Computed values

## SrGe2Br6 (C2/m)
DFT (r2SCAN) results
remark: doubtful: it includes the strain energy of another functional's geometry
E_form: -1.27 eV/atom

## Zr2P2S (I4/mmm)
PET-MAD-S 1.6 (machine-learned potential) results
E_form: -1.13 eV/atom

## FeCo2Pb (Fm-3m)
DFT (PBEsol) results
E_form: 0.35 eV/atom

## Ta4Ru3Al (P4/mmm)
SCAN+rVV10 results
E_form: -0.30 eV/atom

## Sb4Al3PAs6 (R3m)
MACE-MPA-0 (machine-learned potential) results
E_form: -0.05 eV/atom

## SnGe2 (Imm2)
DFT (PBEsol) results
E_form: 0.03 eV/atom

## Ba2HgO2Cl2 (C2/m)
r2SCAN+D3(BJ)-ATM results
E_form: -2.38 eV/atom

## In2BNP2 (Cm)
DFT (r2SCAN) results
E_form: -0.17 eV/atom

## TaRu2 (P-6m2)
DFT (PBEsol) results
E_form: 0.05 eV/atom

## Ru4GeSi (P4/mmm)
DFT (PBEsol) results
E_form: 0.09 eV/atom

## Hg3Se2Te (P3m1)
MS-B86bl results
E_form: -0.18 eV/atom

## YNiC2 (Amm2)
hybrid DFT (HSE06) results
remark: doubtful: it includes the strain energy of another functional's geometry
E_form: -0.44 eV/atom

## Ba3Mg2 (P-3m1)
DFT (r2SCAN) results
E_form: 0.03 eV/atom

## PbHg2ZnTe2S2 (Pmm2)
DFT (PBEsol) results
E_form: -0.20 eV/atom

## HfMo3Ga2C2 (P3m1)
r2SCAN+SOC results
E_form: -0.34 eV/atom

## Ti2In2N (R-3m)
DFT (r2SCAN) results
E_form: -0.94 eV/atom

## TiNH (F-43m)
RPA@r2SCAN results
E_form: -0.80 eV/atom

## Sr2AuSb (Amm2)
r2SCAN+D3(BJ) results
remark: doubtful: it includes the strain energy of another functional's geometry
E_form: -1.03 eV/atom

## Ti4ZnInC2 (P-6m2)
PET-OMAD-S (machine-learned potential) results
E_form: -0.69 eV/atom

## Cu2CdGeSe2Te2 (C2)
DFT (LDA) results
E_form: -0.11 eV/atom

## CdMnP (P4/nmm)
DFT (PBEsol) results
E_form: -0.23 eV/atom

## Y2IrNi3 (R-3m)
AM05 results
E_form: -0.54 eV/atom

## Pb2CdSnTe4 (R-3m)
BEEF-vdW results
E_form: -0.36 eV/atom

## MgPd2Cu (Fm-3m)
r2SCAN+D3(BJ)-ATM results
E_form: -0.48 eV/atom

## Bi8Pd3Rh (C2/m)
DFT (PBEsol) results
E_form: -0.22 eV/atom

## VIr2Ni2 (C2/m)
RPA@r2SCAN results
E_form: -0.24 eV/atom

## W3MoS8 (Pmm2)
r2SCAN+D3(BJ) results
E_form: -1.02 eV/atom

## CuAsS (P-3m1)
DFT (r2SCAN) results
E_form: -0.17 eV/atom
experiment: CuAsS (Pnma): formation enthalpy -64.3 kJ/mol (at 298 K, by electromotive force measurements)

## Na2LiTaO4 (Cm)
SevenNet-l3i5 (machine-learned potential) results
E_form: -2.28 eV/atom

## TiTeS (Cm)
rVV10 results
E_form: -0.94 eV/atom

## YAlSbAsO8 (I-4m2)
MACE-MPA-0 (machine-learned potential) results
E_form: -2.11 eV/atom

## PdAuO2 (P6_3/mmc)
hybrid DFT (HSE06) results
remark: doubtful: it includes the strain energy of another functional's geometry
E_form: 0.37 eV/atom